Calculated properties

Crystal  Symmetry  Case  Method  Remark  Average electron effective mass [mₑ]  experimental value
GeH2Cl2  C2/m  -  LDA  doubtful: it relaxed to a cell whose proportions differ from the given one's by over 8%  0.46  -
CsPbCO3H  P-6m2  under 4.5 GPa  GLLB-SC  doubtful  0.22  -
Na2ZnBr4  Cmmm  +2% (001) biaxial strain, out-of-plane dimension fixed  MGGAC  -  0.50  -
corundum-type Mg4Ta2O9  P-3c1  -  PBEsol  -  1.11  -
Si  C2/m  +3.6% (010) biaxial strain, out-of-plane dimension fixed  LDA  -  0.27  unstrained Si (Fd-3m): electron mass 0.191 mₑ (the transverse mass)
Mg4SeSTe2  Aem2  -  WC  -  0.18  -
C6H12Cl2HgN4Te3  P-1  -  r2SCAN+D3(BJ)  -  2.14  -
CsCuSe  Cmcm  -  r2SCAN  -  0.38  -
HgCd3Zn4Te8  R3m  -  PBEsol  -  0.05  -
NaCaCoH6  F-43m  -  HSE06  -  0.70  -
ScAgS2O8  C2/m  -  PBEsol  doubtful  2.23  -
C4H9NO2Se  P-1  under uniaxial strain of +1% in the [010] direction  r2SCAN+D3(BJ)  doubtful  2.12  -
C2Cl3N  P2_1/c  under 1.5 GPa  r2SCAN+D3(BJ)  -  1.23  -
C6H4ClN3  P-1  -  rVV10  doubtful  3.71  -
Cd2TaN3  C2/m  -  PBEsol  doubtful  0.65  -
C12H16CdN2O8  C2/m  under 4.5 GPa  r2SCAN+D3(BJ)-ATM  -  1.60  -
Y3TaO7  Cmcm  -  r2SCAN-L  doubtful: the result may have an error that comes from the set-up or the analysis  1.51  -
In2ZrBr6  R-3  -  r2SCAN+rVV10  doubtful: the result may have an error that comes from the set-up or the analysis  1.80  -
C4H5BrClN3  P-1  at 1.5 GPa  r2SCAN+rVV10  doubtful  3.91  -
Sc2VAsO8  I-4  -1% uniaxial strain along [001]  r2SCAN  -  3.52  -
IrSbTe  P2_13  (111) biaxial strain, ε = +2%  TM  -  0.75  -
BiAlBr6  R-3  -  TASK  -  0.91  -
NaCaIrH6  P4/nmm  -  r2SCAN  -  0.54  -
Sc2GaF9  P-3m1  -  GLLB-SC  -  1.10  -
TlLuTe2  P6_3/mmc  -  BEEF-vdW  -  0.31  -
Al5B2P2As5  R3m  (0001) biaxial strain, ε = +3%  SCAN  -  0.28  -
CdSe  R-3m  -  LDA  -  0.11  CdSe (wurtzite, P63mc): electron mass 0.13 m_e (300 K)
C4Cl3CoO4Ge  R3  under 1.5 GPa  optB88-vdW  -  2.41  -
C2HgN2  I-42d  +3% shear strain between [110] and [001]  r2SCAN+D3(BJ)  -  1.24  -
C10H6Se2  P-1  under 0.5 GPa  LDA  -  1.39  -
Mg2PbCl6  P-31m  (0001) biaxial strain, ε = -1.5%  r2SCAN  -  0.88  -
TiSHCl  R3m  -  rVV10  -  1.70  -